DFT results

Calculations on Cs2KYCl6 (space group Fm-3m) with r²SCAN+rVV10 yield a density of 2.97 g/cm³, an energy above competing phases of 12 meV/atom and a cohesive energy of 4.01 eV/atom.

With r2SCAN meta-GGA, we obtain for Rh₃W (space group P6₃/mmc, no. 194) a net moment of 0.00 μB/atom.

Calculations on A15 OsMo₃ with r2SCAN meta-GGA yield a net moment of 0.00 μB/atom.

With HSE06 hybrid DFT, we obtain for TlKO₂ (space group R3̄m, no. 166) an energy of formation of -0.97 eV/atom.

Calculations on TlHf₂C MAX phase with r2SCAN meta-GGA yield a density of 13.41 g/cm³, an energy above competing phases of -41 meV/atom, a cohesive energy of 6.33 eV/atom and a states at Fermi level of 0.23 per eV per atom. In the lab, TlHf2C (P63/mmc) shows a density of 13.65 g/cm³ (M2AX (211 MAX phase), theoretical density from lattice parameters).

With PBEsol with the coupling to phonons, we obtain for A15 PtMo₃ (space group Pm3̄n, no. 223) a Sommerfeld coefficient γ of 18.81 mJ/(mol K²).

Calculations on KNaTe (space group P63/mmc) with G0W0 from r²SCAN (with r²SCAN's spin-orbit coupling added) yield a calculated least direct gap by G0W0 with spin-orbit coupling of 3.35 eV and a calculated excess of the least direct gap over the band gap by G0W0 with spin-orbit coupling of 0.00 eV.

Calculations on K2PbO3 (space group Cmc21) with HSE06 hybrid DFT yield a static permittivity of 8.8.

With HSE06 hybrid DFT, we obtain for GaBe₂CuTe₄ (space group I4̄2m, no. 121) an energy of formation of -0.44 eV/atom.

Calculations on BeTe (space group F-43m) with r2SCAN meta-GGA yield a volume of 22.6 Å³/atom.

Calculations on Zn3BeSe4 (space group P-43m) with r²SCAN+rVV10 yield an energy of formation of -0.84 eV/atom.

With r2SCAN meta-GGA, we obtain for ZnLiP (space group P4/nmm, no. 129) a highest zone-centre line's slope with pressure of 12.56 cm⁻¹ per GPa, a highest zone-centre line's Grüneisen parameter of 1.84, a highest Raman-active line's slope with pressure of 12.56 cm⁻¹ per GPa, a least Grüneisen parameter of a zone-centre line above 50 cm⁻¹ of 0.81, a bulk modulus under hydrostatic pressure of 54 GPa and a highest vibration at Γ, without the longitudinal shift of 371 cm⁻¹. As measured, ZnLiP (F-43m) has a highest zone-centre phonon of 363 cm⁻¹ (Raman scattering).

With r²SCAN+rVV10, we obtain for TiK₂F₆ (space group P3̄m1, no. 164) a shear modulus of 20 GPa and a Young's modulus of 52 GPa.

Calculations on full-Heusler AlAu₂Sc with r2SCAN meta-GGA yield a net moment of 0.00 μB/atom.

With r²SCAN+rVV10, we obtain for YLiCs₂I₆ (space group Fm3̄m, no. 225) a net moment of 0.00 μB/atom.

With r2SCAN meta-GGA, we obtain for InMg₂AgS₄ (space group Pmn2₁, no. 31) an energy of formation of -1.11 eV/atom.